First-principles data

Q: What does DFT (PBE) give for trigonal vanadium(IV) selenide (VSe₂) (space group No. 164)?
A: The max. atomic moment is 0.61 Bohr magnetons, the magnetisation μ0M is 0.00 T, the absolute value of the spin polarization at EF is 0.0 % and the energy of the lowest non-ferromagnetic order relative to the ferromagnetic state is -0.4 meV per magnetic atom.

Q: What does DFT (PBE) give for trigonal Co₉O (space group No. 164)?
A: The max. atomic moment is 1.78 Bohr magnetons, the magnetisation μ0M is 1.39 T, the absolute value of the spin polarization at EF is 58 % and the energy of the lowest non-ferromagnetic order relative to the ferromagnetic state is 15 meV per magnetic atom.

Task: estimate the DFT (PBE) result for cubic FeCo₃H (space group No. 221).
Answer: max. atomic moment 2.79 Bohr magnetons, magnetisation μ0M 1.70 T, absolute value of the spin polarization at EF 67 % and energy of the lowest non-ferromagnetic order relative to the ferromagnetic state 93 meV per magnetic atom

Task: estimate the DFT (PBE) result for tetragonal IrPb₂ (space group No. 139).
Answer: max. atomic moment 0.25 Bohr magnetons, magnetisation μ0M 0.04 T, absolute value of the spin polarization at EF 16 % and energy of the lowest non-ferromagnetic order relative to the ferromagnetic state 3.1 meV per magnetic atom

Q: What does DFT (r2SCAN) give for tetragonal NiNbO₄ (space group No. 109)?
A: The max. atomic moment is 0.94 Bohr magnetons, the magnetisation μ0M is 0.18 T and the energy of the lowest non-ferromagnetic order relative to the ferromagnetic state is 45.9 meV per magnetic atom.

Task: estimate the r²SCAN+U result for rhombohedral Sr₅Mn₃O₁₂ (space group No. 148).
Answer: max. atomic moment 2.53 Bohr magnetons, magnetisation μ0M 0.29 T, absolute value of the spin polarization at EF 97 % and energy of the lowest non-ferromagnetic order relative to the ferromagnetic state 4 meV per magnetic atom

Task: estimate the DFT (r2SCAN) result for rhombohedral Cu₃Ga₄AlO₁₂ (space group No. 146) (remark: the magnetic order is undecided).
Answer: max. atomic moment 1.03 Bohr magnetons, magnetisation μ0M 0.12 T and energy of the lowest non-ferromagnetic order relative to the ferromagnetic state -3.6 meV per magnetic atom

Task: estimate the r²SCAN+rVV10 result for RbCu2F5 (space group C2/c).
Answer: max. atomic moment 0.74 Bohr magnetons, magnetisation μ0M 0.00 T and energy of the lowest non-ferromagnetic order relative to the ferromagnetic state -44 meV per magnetic atom

Q: What does r²SCAN+U+rVV10 give for K3FeCl5 (space group C2/c) (remark: the magnetic order is undecided)?
A: The max. atomic moment is 3.60 Bohr magnetons, the magnetisation μ0M is 0.21 T and the energy of the lowest non-ferromagnetic order relative to the ferromagnetic state is 0.0 meV per magnetic atom.

Experiment gives Mn2O3 (Pbca) an ordered moment of 3.1 μB (for Mn, 2 K, neutron powder diffraction).
Task: estimate the r²SCAN+U result for monoclinic manganic oxide (Mn₂O₃) (space group No. 15).
Answer: max. atomic moment 3.29 Bohr magnetons and energy of the lowest non-ferromagnetic order relative to the ferromagnetic state -14.7 meV per magnetic atom

Q: What does DFT (r2SCAN) give for 4H-BaCrO₃?
A: The max. atomic moment is 1.75 Bohr magnetons, the magnetisation μ0M is 0.36 T and the energy of the lowest non-ferromagnetic order relative to the ferromagnetic state is 4 meV per magnetic atom.

Q: What does DFT (r2SCAN) give for cubic MnRh₃C (space group No. 221)?
A: The max. atomic moment is 4.35 Bohr magnetons, the magnetisation μ0M is 1.00 T, the absolute value of the spin polarization at EF is 0.0 % and the energy of the lowest non-ferromagnetic order relative to the ferromagnetic state is 45.6 meV per magnetic atom.

Q: What does r²SCAN+U give for CoTiCl5 (space group C2/m)?
A: The max. atomic moment is 2.67 Bohr magnetons, the magnetisation μ0M is 0.00 T and the energy of the lowest non-ferromagnetic order relative to the ferromagnetic state is -2 meV per magnetic atom.

Q: What does DFT (r2SCAN) give for monoclinic FeGe₂Te₃ (space group No. 8)?
A: The max. atomic moment is 3.33 Bohr magnetons, the magnetisation μ0M is 0.00 T and the energy of the lowest non-ferromagnetic order relative to the ferromagnetic state is -27 meV per magnetic atom.

Q: What does DFT (r2SCAN) give for cubic Nb₄Co₈Ga₃Si (space group No. 221)?
A: The max. atomic moment is 1.25 Bohr magnetons, the magnetisation μ0M is 0.51 T, the absolute value of the spin polarization at EF is 100 % and the energy of the lowest non-ferromagnetic order relative to the ferromagnetic state is 160 meV per magnetic atom.

Task: estimate the DFT (r2SCAN) result for tetragonal La₂Rh₄As₃P (space group No. 115).
Answer: max. atomic moment 0.28 Bohr magnetons, magnetisation μ0M 0.00 T, absolute value of the spin polarization at EF 0.0 % and energy of the lowest non-ferromagnetic order relative to the ferromagnetic state -1 meV per magnetic atom